DFT results

crystal, symmetry, case, theory, result, experiment
CrPt3, P63/mmc, -, r²SCAN, DOS near EF (about ±0.4 eV) 1.092 states/eV per atom; spin polarisation in the vicinity of the Fermi level 47.18 %; highest spin magnetic moment among all atomic sites 3.191 μ_B, "CrPt3 (Pm-3m): ordered moment = 2.88 μB (for Cr, polarized neutron diffraction)"
Hf4C3Ge, P63/mmc, "neutral Hf vacancy (VHf) (3-fold site), 48-atom cell", r2SCAN-L, DOS near EF (about ±0.4 eV) 0.202 states/eV per atom, -
Ca4IrCu, C2/c, "neutral Ca on the Cu site (CaCu), 24-atom cell", r²SCAN, DOS near EF (about ±0.4 eV) 0.610 states/eV per atom, -
Cr4AgZnTe8, F-43m, -, GGA-PBEsol, DOS near EF (about ±0.4 eV) 0.291 states/eV per atom; spin polarisation in the vicinity of the Fermi level 44.53 %; highest spin magnetic moment among all atomic sites 2.989 μ_B, -